First-principles data

* Tl3TeCl (C2/m): r2SCAN+rVV10 average volume per atom 33 A^3/atom
* Ca2AgCoF8 (Cmmm): r2SCAN+U average volume per atom 14 A^3/atom
* YPd6P4 (P-6m2): DFT (r2SCAN) average volume per atom 15 A^3/atom
* Sr2SnBi2 (Immm): r2SCAN+rVV10 average volume per atom 34 A^3/atom
* Hf2B3 (Cmcm): DFT (r2SCAN) average volume per atom 11 A^3/atom
* MgPd4Ga2 (Cc): DFT (r2SCAN) average volume per atom 15 A^3/atom
* Na3NpSb3Se8 (R-3m): r2SCAN+rVV10 average volume per atom 27 A^3/atom
* CaCo2Ga (P63/mmc): DFT (r2SCAN) average volume per atom 19 A^3/atom
* Sc3OsC4 (Immm): DFT (r2SCAN) average volume per atom 12 A^3/atom [expt.: volume 11.51 Å³/atom (293 K, diffraction)]
* TlPuGeS4 (P-1): r2SCAN+rVV10 average volume per atom 25 A^3/atom
* BaLa2Se3 (P-3m1): r2SCAN+rVV10 average volume per atom 30 A^3/atom
* La2Ni4PdSi3 (P-4m2): DFT (r2SCAN) average volume per atom 16 A^3/atom
* monazite-type calcium sulphate: DFT (r2SCAN) average volume per atom 12 A^3/atom [expt.: CaSO4 (Cmcm): volume 12.71 Å³/atom (diffraction)]
* C40 VSi2 (P6222): DFT (r2SCAN) average volume per atom 12 A^3/atom [expt.: volume 12.82 Å³/atom (diffraction)]
* PrAu2In (Fm-3m): DFT (r2SCAN) average volume per atom 23 A^3/atom [expt.: volume 21.95 Å³/atom (diffraction)]
* Ba2Au6GaGe (Immm): DFT (r2SCAN) average volume per atom 25 A^3/atom
* Hf3CBi (Cmcm): DFT (r2SCAN) average volume per atom 19 A^3/atom
* Cu3Ag2Au4 (C2/m): DFT (r2SCAN) average volume per atom 16 A^3/atom
* C9H13N3O5 (P21): r2SCAN+rVV10 average volume per atom 8 A^3/atom
* RbMgSnTe3 (P21/m): r2SCAN+rVV10 average volume per atom 36 A^3/atom
* YScAg2Sn2 (P3m1): DFT (r2SCAN) average volume per atom 23 A^3/atom
* ordered RuTe0.5Se1.5 (Pm): r2SCAN+rVV10 average volume per atom 21 A^3/atom
* C16H12Br2F2S2 (P-1): r2SCAN+rVV10 average volume per atom 11 A^3/atom
* VNi15Cu4 (P4/mmm): DFT (r2SCAN) average volume per atom 11 A^3/atom